DFT results

DFT-PBE predicts that Nb2CN (Pmm2, orthorhombic) has a lattice parameter along the a axis of 2.868 Å, a length of lattice vector b of 3.014 Å, a lattice constant c of 5.203 Å, a mass per unit volume of 7.819 g/cm³, a nearest-neighbor distance averaged over all atoms of 2.244 Å and a shortest N–neighbor distance in the first coordination shell of 2.252 Å.
DFT-PBEsol gives MgTa2O6 (P42/mnm) (+3.6% uniaxial strain along [001], other dimensions held) a harmonic average of the effective mass of holes over crystal directions of 1.910 m_0, a strain energy Es of 16.41 meV per atom and a uniaxial tensile stress (negative in compression) of 12.77 GPa.
MACE-MPA-0 (machine-learned potential) predicts that MoSn2 (I4/mmm) has a single-crystal elastic constant C44 of 58.75 GPa, a νH of 0.316, a longitudinal wave speed cL in a polycrystal of 4.076 km/s, an aggregate shear-wave velocity VS of 2.115 km/s and an elastic Debye temperature θD of 261.6 K.
DFT-r2SCAN predicts that ZrCo3B2 (zirconium cobalt boride) (P6/mmm, hexagonal) (+1% uniaxial strain along [11-20]) (remark: without LO-TO splitting) has a highest Γ-point phonon frequency of 660 cm⁻¹.
CHGNet 0.3.0 (machine-learned potential) predicts that Ba2TiVS6 (barium titanium vanadium sulfide) (P-3m1, trigonal) (-1.5% biaxial strain in the (11-20) plane) has a strain energy Es of 1.801 meV per atom and a half-trace of the in-plane stress tensor (compression negative) of -0.863 GPa.
AM05 gives lutetium chromite (Pnma, orthorhombic) (remark: not the ground state; doubtful: it includes the strain energy of another functional's geometry) a formation energy from the elements of -2.79 eV atom⁻¹.
DFT (LDA) gives PrOCl (P4/nmm) (+3% biaxial strain in the (001) plane) a strain perpendicular to the (001) plane of -3.180 %.
PET-MAD-S 1.6 (machine-learned potential) gives ordered In0.5Ga0.5As0.5Sb0.5 (Pmm2, orthorhombic) (-3% biaxial strain in the (001) plane) a strain energy Es of 12.81 meV per atom and a half-trace of the in-plane stress tensor (compression negative) of -2.454 GPa.
rev-vdW-DF2 gives HfSSe (P2/m, monoclinic) a volume of 23.6 Å^3/atom.
LAK predicts that LaBi2FeO6 (lanthanum bismuth iron oxide) (R3, rhombohedral) (at 15 GPa) (remark: doubtful) has an electron effective mass of 4.54 m_0.
GFN1-xTB (tight binding) gives MoSSe (P-6m2, hexagonal) (+3% biaxial strain in the (0001) plane, other dimensions held) (remark: doubtful: it relaxed to a cell whose proportions differ from the given one's by over 8%) a theoretical lowest direct bandgap of 0.332 eV.
Experiment gives unstrained LaBO3 (P21/m) a volume of 12.86 Å³/atom (diffraction). PET-MAD-S 1.6 (machine-learned potential) gives H-lanthanum borate (P2_1/m, monoclinic) (-1% uniaxial strain along [001]) a volume of 12.7 Å^3/atom.